Calculated properties

[PBE] Au4InAgSn6 (space group No. 156): electronic DOS in a window of about ±0.4 eV centered on the Fermi energy = 0.425 states/eV per atom
[PBE+U] Cr2MnSbO6 (space group No. 146): volume = 12 A^3/atom
[LDA] ordered Ba0.5Ca0.5F2 (space group No. 166), constrained to the SrCaF4 lattice: calculated direct band gap = 6.736 eV
[PBEsol] Li4BaN2 (space group No. 141), ε_biax = +1% in the (110) plane: volume = 15 A^3/atom
[PBE] ordered Mg0.5Zn0.5O (space group No. 156), ε_biax = -1% in the (0001) plane: calculated direct band gap = 1.724 eV; vs experiment: Mg0.5Zn0.5O (alloy, P63mc): band gap = 4.5 eV (film)
[PET-OMat-S (machine-learned potential)] Cs2FeAsI (space group No. 46) (remark: doubtful: it relaxed to a cell whose proportions differ from the given one's by over 8%; without LO-TO splitting): maximum zone-center phonon frequency (no LO-TO splitting) = 256 cm-1
[WC] RuCoB2 (space group No. 11): volume = 9 A^3/atom
[PBE] hexagonal BaZrSe3 (space group No. 194), under 2 GPa pressure: volume change = -5.200 %
[PBE] KBiO2 (space group No. 166), under 15 GPa pressure: lowest zone-center optical phonon frequency (negative if imaginary) = 75.64 cm-1
[GW (G0W0@PBE)] In2GeSiO7 (space group No. 8), ε_biax = +1.5% in the (100) plane: calculated direct band gap = 3.831 eV
[PBE] SrAg2 (space group No. 227): electronic DOS in a window of about ±0.2 eV centered on the Fermi energy = 0.645 states/eV per atom
[rev-vdW-DF2] GeBi2Te4, 2D slab: ionization potential (IP) = 5.3 eV